Compound & Symmetry & Case & measured & Theory & Remark & Result \\
\hline
BiLaS & #129 & - & - & r²SCAN+rVV10 & - & calculated VBM–CBM gap 0.00 eV \\
BiTi2N & #59 & - & - & r2SCAN & - & calculated VBM–CBM gap 0.00 eV \\
Ti2CsOTe2 & #123 & (001) facet & - & r²SCAN+rVV10 & - & surface energy 0.40 J/m² \\
AgNb2C & #164 & - & - & r2SCAN & - & atomic volume 15.2 Å³/atom \\
Ru7MnPr16Na7SiO48 & #2 & - & - & r²SCAN+U & - & atomic volume 12.9 Å³/atom \\
Ag2Ga2Te3S & C2 & - & - & r²SCAN+rVV10 & - & calculated VBM–CBM gap 0.94 eV \\
HfSnO4 & Pnc2 & - & - & r²SCAN+rVV10 & - & signed distance to the hull of all other phases (positive above) 39 meV atom⁻¹ \\
Pt7Cu6AgCa2O24 & #2 & - & - & r²SCAN+U & - & shear modulus 82 GPa; modulus of elasticity 217 GPa \\
La2MgSi2 & Cmmm & - & - & r2SCAN & - & atomic volume 25.9 Å³/atom \\
La4Os & I41/amd & (001) surface & - & LDA & - & surface energy 0.83 J/m² \\
K2AgHF2I2 & #20 & - & - & r²SCAN+rVV10 & - & atomic volume 23.9 Å³/atom \\
Mn23Ba11KBP24 & #8 & - & - & r²SCANh & the magnetic order is undecided & max. atomic moment 4.01 Bohr magnetons; Js 0.04 T \\
Pd3BiTe3 & #156 & - & - & r²SCAN+rVV10 & - & theoretical density 9.35 g cm⁻³; signed distance to the hull of all other phases (positive above) 32 meV atom⁻¹; cohesion energy 3.65 eV atom⁻¹; density of states at the Fermi level 0.40 per eV per atom \\
AlLa3Te6 & #36 & - & - & r2SCAN & - & theoretical density 5.50 g cm⁻³; signed distance to the hull of all other phases (positive above) 17 meV atom⁻¹; cohesion energy 4.44 eV atom⁻¹ \\
Ca4Sb6O19 & I23 & - & - & r2SCAN & - & shear modulus 49 GPa; modulus of elasticity 128 GPa \\
Ga2CuLiS4 & #121 & - & - & HSE06 & - & calculated minimum direct band gap 2.44 eV; calculated band-gap energy (incl. SOC) 2.44 eV \\
Ca122 & #139 & - & - & r2SCAN & - & compression modulus 62 GPa \\
wurtzite zinc telluride & #186 & - & ZnTe (F-43m): electronic permittivity 7.28 & r2SCAN & - & r2SCAN high-frequency relative permittivity 7.64 \\
TlFeCO6Se & #148 & (01-18) facet & - & r²SCAN+U+rVV10 & - & surface energy 0.42 J/m² \\
BeAu2O4 & P4/nmm & (001) surface & - & r²SCAN+rVV10 & - & semi-local DFT ionization potential (IP) 8.30 eV; electron affinity Eea calculated with a semilocal XC functional 6.58 eV \\
Zn7Cd5Se8S4 & #1 & - & - & r2SCAN & - & shear modulus 23 GPa; modulus of elasticity 62 GPa \\
RhRbGe & #129 & - & - & r2SCAN & - & compression modulus 12 GPa \\
Mg3Ni2 & P21/m & (100) surface, no spin & - & r2SCAN & - & WF 3.26 eV \\
Al7LiAs6Se2 & #26 & - & - & r²SCAN+rVV10 & - & E_f -0.76 eV atom⁻¹ \\